DFT results

Pb2TiZrO6 (space group Amm2) / MACE-MPA-0 (machine-learned potential) (remark: doubtful: it relaxed to a cell whose proportions differ from the given one's by over 8%) / formation energy -2.52 eV per atom
AgGaO2 (space group I-42d) / r2SCAN / calculated band gap 0.37 eV [measured: AgGaO2 (β, cristobalite type): band gap = 2.18 eV]
Mn2ZrSnO6 (space group R3) / LDA / net magnetic moment 0.00 μB per atom
2H-SiC (space group P63mc), -1.5% uniaxial strain along [0001], other dimensions held / r2SCAN / mean electron effective mass 0.35 electron masses [measured: unstrained SiC (α, wurtzite, P63mc): electron mass = 0.6 m_e]
GaTaO4 (space group Cmc21), under biaxial strain of -2% in the (010) plane / GLLB-SC / calculated band gap 4.24 eV [measured: unstrained GaTaO4 (P2/c): band gap = 4.61 eV (powder, diffuse reflectance)]
Ti2N2O (space group Cmc21), -4.5% uniaxial strain along [100] / HSEsol / calculated smallest direct gap 3.180 eV
LiCo2GaO4 (space group C2/m) / r2SCAN / calculated band gap 0.00 eV
SnMoSe4 (space group P-6m2), under biaxial strain of +2.25% in the (0001) plane / LDA / volume 21.9 Å³ per atom
Hf3C2N (space group C2/m), under biaxial strain of +2.25% in the (010) plane / PBEsol / volume 12.3 Å³ per atom
TaSiC2 (space group Pm) / PET-MAD-S 1.6 (machine-learned potential) / formation energy -0.09 eV per atom
spinel Sn3N4 / PBEsol / volume 13.2 Å³ per atom
Zr2Al3C4 (space group P63/mmc) / PBE / density of states within about 0.4 eV of the Fermi level 0.112 states/eV per atom
WMoS6 (space group P4/mmm) / r2SCAN / volume 25.4 Å³ per atom
YScO3 (space group R32) / SevenNet-0 (machine-learned potential) / lowest optical phonon at the zone centre (negative if imaginary) 152.7 cm⁻¹
ordered Sn0.25Si0.25Ge0.5 (space group R3m) / r2SCAN / volume 24.9 Å³ per atom
AlIn3O6 (space group R3) / MACE-MPA-0 (machine-learned potential) (remark: without LO-TO splitting) / highest zone-center phonon frequency 607 cm⁻¹